* ordered Ta0.5Nb0.5Ru (space group I4/mmm): PW91 density of states N(E) averaged over approximately EF ± 0.2 eV 1.101 states/eV per atom, mean carrier speed at the Fermi energy 4.071 10⁵ m/s
* CuAu3 (space group Pm-3m), on the lattice of LiAu3: GGA-PBE average nearest-neighbor distance ⟨dNN⟩ 2.883 Å, ⟨d⟩ from the Cu site to its 12 NNs 2.883 Å
* ordered AlTa0.5Nb0.5O4 (space group I-4): LAK (remark: doubtful: it includes the strain energy of another functional's geometry) ΔHf -3.1 eV/atom
* TaV2CN2 (space group Amm2): GGA-PBEsol density of states N(E) averaged over approximately EF ± 0.2 eV 0.606 states/eV per atom
* FeCoO4, sheet, +2% biaxial strain in its plane: DFT-LDA density of states N(E) averaged over approximately EF ± 0.2 eV 0.793 states/eV per atom, maximum site-projected spin moment 1.683 μ_B, mean in-plane stress (σxx + σyy)/2 (negative in compression) 2.725 N/m
* MgI2, nanosheet, +1.6% uniaxial strain in its plane, at right angles to a shortest lattice vector, other dimensions held: HSE06@PBE theoretical energy band gap 4.6 eV
* wurtzite CuI: SevenNet-l3i5 (machine-learned potential) V/N 28 Å^3/atom [experiment: volume 28.51 Å³/atom (diffraction)]
* Ba2ScNbO6 (space group P4/mmm): GGA-PBEsol density 6.130 g/cm^3, average nearest-neighbor distance ⟨dNN⟩ 2.161 Å, unit-cell parameter a 4.088 Å, unit-cell parameter c 8.243 Å, ⟨d⟩ from the Sc site to its 6 NNs 2.091 Å
* V3Ti2Ge3 (space group P63/mcm): PET-OMat-S (machine-learned potential) elastic stiffness coefficient c44 46.28 GPa
* Li3SbO4 (space group I4/mmm), +1.6% biaxial strain in the (001) plane: HSEsol theoretical energy band gap 3.4 eV
* ordered Si0.125Ge0.875 (space group Pmm2): GGA-PBE V/N 23 Å^3/atom
* Ga4N3P (space group Amm2): GFN1-xTB (tight binding) (remark: without LO-TO splitting) top zone-centre optical mode 437 cm⁻¹
* 1T-HfS2 (space group P-3m1), +1.5% biaxial strain in the (0001) plane: PBE+D3(BJ) unit-cell parameter a 3.652 Å, unit-cell parameter c 5.722 Å, density 6.095 g/cm^3, average nearest-neighbor distance ⟨dNN⟩ 2.547 Å, shortest bond length from S to its first coordination sphere 2.547 Å, maximum first-shell bond length around sulfur 2.547 Å [experiment: unstrained HfS2 (1T, P-3m1): a = 3.63, c = 5.854 Å; unstrained HfS2 (P-3m1): density 6.03 g/cm³]
* GaAlNAs (space group Pmm2), -1% uniaxial strain along [001]: PBE+D3(BJ) V/N 16 Å^3/atom
* AgSbS2 (space group R3m): vdW-DF conduction-band effective mass 0.66 mₑ
* Zn4SeTe3 (space group P-4m2): MACE-MPA-0 (machine-learned potential) ΔHf -0.5 eV/atom
* ordered Ba0.5Sr0.5Sb2O6 (space group P2/m), +0.75% uniaxial strain along [100]: HSE06@PBE theoretical energy band gap 4.6 eV
* BiSbSe2Te (space group R3m), +1.5% biaxial strain in the (0001) plane, other dimensions held: r²SCAN+D3(BJ) strain energy 4.124 meV per atom, average in-plane stress (tensile positive) 1.493 GPa
* HCrO2 (space group Pm), +1.2% uniaxial strain along [001]: GGA-PBEsol maximum site-projected spin moment 2.698 μ_B, strain energy 0.419 meV per atom, uniaxial stress (+ tensile, − compressive) 1.416 GPa
* β-InSe: PBEsol+D3 elastic stiffness coefficient c13 16.38 GPa, elastic stiffness coefficient c33 50.30 GPa, elastic stiffness coefficient c44 9.84 GPa, polycrystalline Poisson's ratio ν (Hill average) 0.295
* CdCl2-type NiCl2: PBE0 theoretical energy band gap 4.8 eV [experiment: band gap 4.7 eV]
* LiScF4 (space group R-3m): SevenNet-0 (machine-learned potential) incompressibility 59 GPa
* Sr3HfTi2O9 (space group P4/mmm), +1.6% biaxial strain in the (110) plane, other dimensions held: HSE06 hybrid DFT theoretical minimum direct band gap 3.522 eV
* elpasolite (K2NaAlF6), -2% biaxial strain in the (111) plane: r2SCAN meta-GGA strain energy 3.621 meV per atom, average in-plane stress (tensile positive) -2.261 GPa
* MnBiGaTe4, nanosheet: GGA-PBE density of states N(E) averaged over approximately EF ± 0.2 eV 0.365 states/eV per atom, degree of spin polarisation around EF 3.96 %, maximum site-projected spin moment 3.995 μ_B
* TiO2 (space group P42/nmc): r²SCAN+SOC theoretical energy band gap 2.9 eV [experiment: TiO2 (phase not stated): band gap 3.05 eV (above 800 K)]
* Cu8O2SeS (space group F-43m), -1% biaxial strain in the (001) plane: GGA-PBEsol V/N 16 Å^3/atom
* TiNbCu4 (space group F-43m): DFT-LDA unit-cell parameter a 6.748 Å, density 8.537 g/cm^3, average nearest-neighbor distance ⟨dNN⟩ 2.522 Å, shortest bond length from Ti to its first coordination sphere 2.798 Å, maximum first-shell bond length around titanium 2.922 Å
* ordered W0.5Mo0.5Te2 (space group Pmmn), +1.5% uniaxial strain along [001], other dimensions held: rVV10 theoretical energy band gap 0.7 eV
* BiFeO3 (space group R3m): GGA-PBEsol density of states N(E) averaged over approximately EF ± 0.2 eV 0.548 states/eV per atom, degree of spin polarisation around EF -58.56 %, maximum site-projected spin moment 2.842 μ_B [experiment: BiFeO3 (R3c): ordered moment 3.8 μB (for Fe, approximate)]
* ordered Ge0.1Si0.9 (space group I-4): PET-OMat-S (machine-learned potential) minimum optical phonon frequency ω_min at the Γ point (imaginary modes negative) 153.8 cm⁻¹
* HfC2 (space group P6/mmm), on the lattice of HfB2: DFT-LDA theoretical energy band gap 0.0 eV